Simulation summary

- rhombohedral In1 N4 Sc1 Y2 (space group R3m, #160): PBE hole mass (harmonic mean over directions) 0.431 m_e
- orthorhombic Au1 Ni5 Zn6 (space group Pmmm, #47), +3% biaxial strain in the (100) plane, other dimensions held: r2SCAN density of states within about 0.4 eV of the Fermi level 0.356 states/eV per atom
- monoclinic Cd3 S1 Te2 (space group Cm, #8), at 2 GPa: PBE theoretical smallest direct gap 0.282 eV
- orthorhombic Mo3 W2 (space group Fmmm, #69): r2SCAN density of states within about 0.2 eV of the Fermi level 0.488 states/eV per atom
- orthorhombic Br4 K1 Li1 Pd1 (space group Pmmm, #47): PBE density 3.602 g/cm³, mean distance to the nearest neighbour 2.700 Å, lattice constant a 4.026 Å, lattice constant b 7.148 Å, lattice constant c 7.562 Å, mean distance from the Li site to its 8 nearest neighbours 3.176 Å
- monoclinic Ge2 N8 Si3 Sn1 (space group Pm, #6): HSE06@PBE theoretical band gap 3.73 eV
- rhombohedral Ge1 O6 Sn1 Zn2 (space group R3, #146): PBE lattice constant a 5.211 Å, lattice constant c 13.75 Å, density 6.442 g/cm³, mean distance to the nearest neighbour 1.967 Å, shortest distance from O to its first shell of neighbours 1.917 Å, longest distance from O to its first shell of neighbours 2.308 Å
- monoclinic Ge1 Pd1 Pt1 Si1 (space group Pm, #6), on the lattice of NiPtGeSi: PBE density of states at the Fermi level 0.230 states/eV per atom
- triclinic H2 O5 S1 Zn1 (space group P-1, #2), -2.4% biaxial strain in the (100) plane: PBEsol volume 9.4 Å³/atom; vs experiment: unstrained H2 O5 S1 Zn1 (C2/c): volume = 9.83 Å³/atom (diffraction)
- monoclinic Ge2 In1 Ta1 Te8 (space group Cm, #8), +1.5% uniaxial strain along [010]: optB88-vdW theoretical band gap 0.00 eV
- hexagonal Mo3 N7 W4 (space group P-6m2, #187), P-6m2 order with 21% unlike pairs: PBE (remark: doubtful: it includes the strain energy of another functional's geometry) energy of formation -0.20 eV/atom
- orthorhombic O6 Pb2 Sc1 Ta1 (space group Imm2, #44), Pmm2 order with 100% unlike pairs: MACE-MPA-0 (machine-learned potential) energy of formation -2.53 eV/atom
- tetragonal Hf1 O9 Pb3 Ti2 (space group P4/mmm, #123): r2SCAN theoretical smallest direct gap 1.952 eV
- rhombohedral Co3 Ni1 Ru1 (space group R3m, #160): PBEsol density of states within about 0.2 eV of the Fermi level 1.264 states/eV per atom, spin polarisation near the Fermi level -38.32 %, largest spin moment on one atom 1.664 μB
- trigonal As1 Cd2 Cl1 (space group P3m1, #156), -2% uniaxial strain along [0001]: PW91 energy relative to the unstrained cell 0.863 meV/atom, uniaxial stress, positive in tension -0.478 GPa
- GaAlN2 (space group P3m1): PBE lattice constant a 3.172 Å, lattice constant c 15.42 Å, density 4.624 g/cm³, mean distance to the nearest neighbour 1.924 Å, shortest distance from N to its first shell of neighbours 1.908 Å, longest distance from N to its first shell of neighbours 1.986 Å
- rhombohedral Li6 O6 Te1 (space group R-3, #148), +1.2% biaxial strain in the (0001) plane: PBEsol mean electron mass 0.73 m_e
- trigonal Cu1 In2 (space group P-3m1, #164), at 1 GPa: PBEsol (remark: without LO-TO splitting) top optical phonon 185 cm-1
- Heusler TiAlRu2: MACE-MPA-0 (machine-learned potential) volume 14.3 Å³/atom
- monoclinic F11 Fe1 K1 Ti2 (space group C2/m, #12): PBE+U energy of formation -3.40 eV/atom
- cubic Ca1 F3 Tl1 (space group Pm-3m, #221), on the lattice of CsCaF3: PBEsol lowest optical phonon at the zone centre (negative if imaginary) -60.80 cm⁻¹
- CaZn3O4 (space group Cm): PBEsol volume 13.0 Å³/atom
- Co2Ge (space group Pnma): r2SCAN density of states within about 0.4 eV of the Fermi level 0.725 states/eV per atom, spin polarisation near the Fermi level -42.98 %, largest spin moment on one atom 1.209 μB
- Ni3Al (space group Fm-3m), at 12 GPa: PBEsol lowest optical phonon at the zone centre (negative if imaginary) 218.4 cm⁻¹